YCd4O(BO3)3 (space group Cm)
functional: DFT-r2SCAN
calculated band gap: 2.67 eV

Na9H4F5 (space group Immm)
functional: HSE06+D3
calculated band gap: 5.70 eV

Ba₃Pb₅S₈ (space group R3m)
functional: DD-r²SCANH with spin-orbit coupling
calculated band gap: 1.52 eV

Sr₂Sb₂O₂Se₃ (space group C2/m)
functional: DFT-r2SCAN
calculated band gap: 0.94 eV
measured: Sr2Sb2O2Se3 (P21/c): optical gap 1.72 eV (at an unstated temperature, by diffuse reflectance, on a powder)

NaSnBr₃ (sodium tin tribromide) (space group R3c)
functional: DFT-HSE06
calculated band gap: 3.06 eV

NiSi₅P₄ (space group I-4)
functional: DFT-HSE06
calculated band gap: 0.74 eV

NaSi₂P₃ (space group Cmc2₁)
functional: DD-r²SCANH
calculated band gap: 2.25 eV

V₄MoO₁₃ (space group Pm)
functional: DFT-HSE06
calculated band gap: 2.76 eV

Na₅Bi₂H (space group Amm2)
functional: DFT-r2SCAN
calculated band gap: 0.37 eV

CsSb₂F₇ (space group C2)
functional: PBE0
calculated band gap: 6.65 eV

LaCoSn2 (space group Cmcm)
functional: DFT-r2SCAN
calculated band gap: 0.00 eV

KNaH2 (space group I-4m2)
functional: r²SCAN+rVV10
calculated band gap: 3.18 eV

LiAgBr₂ (space group P-4m2)
functional: DD-RSH-CAM with spin-orbit coupling
calculated band gap: 5.38 eV

SrBi3O4Br3 (space group I4mm)
functional: DFT-HSE06
calculated band gap: 1.58 eV

NiTeO₄ (space group Cmmm)
functional: DFT-HSE06
calculated band gap: 2.12 eV

defect chalcopyrite HgAl2Se4 (space group I-4)
functional: DFT-HSE06
calculated band gap: 2.41 eV

CoSbTe (space group P21/c)
functional: DFT-r2SCAN
calculated band gap: 0.00 eV

YNiIn (space group P-62m)
functional: DFT-r2SCAN
calculated band gap: 0.00 eV

BaCdTiSe₄ (space group I-4), start: r²SCAN
functional: GW (G0W0@r²SCAN)
calculated band gap: 2.14 eV

K₂TiCl₆ (potassium hexachlorotitanate(IV)) (space group I4/m)
functional: DD-r²SCANH
calculated band gap: 4.89 eV

AcBO₃ (space group P2₁/m)
functional: DD-r²SCANH with spin-orbit coupling
calculated band gap: 7.64 eV

silver monoiodide-IV
functional: DFT-HSE06
calculated band gap: 2.38 eV
measured: AgI (cubic): band gap 2.8 eV

chalcopyrite silver aluminum diselenide (space group I-42d)
functional: DD-r²SCANH with spin-orbit coupling
calculated band gap: 2.75 eV
measured: band gap 2.7 eV (powder, diffuse reflectance)

LuPd₂CdSb₂ (space group P-4m2)
functional: DFT-PBEsol
calculated band gap: 0.00 eV

CsBO(OH)₂ (space group P4bm)
functional: DFT-HSE06
calculated band gap: 6.50 eV

Co₃RhP₈ (space group P1)
functional: DFT-HSE06
calculated band gap: 0.60 eV

La₄Sn₃Sb₈ (space group Amm2)
functional: r²SCAN+rVV10
calculated band gap: 0.00 eV

LiHSe (lithium hydroselenide) (space group Ama2)
functional: DFT-HSE06
calculated band gap: 3.77 eV

NaLi₂H₃ (space group Immm)
functional: DFT-r2SCAN
calculated band gap: 3.05 eV

NaRa2Pt2 (space group R-3m)
functional: DFT-r2SCAN
calculated band gap: 0.00 eV

NaW2O6 (space group P4/mmm)
functional: DFT-r2SCAN
calculated band gap: 0.00 eV

alpha-phosphorus(V) nitride (space group C2/c)
functional: DFT-HSE06
calculated band gap: 5.09 eV
measured: P3N5 (amorphous): optical gap 5.1 eV (film, approximate value)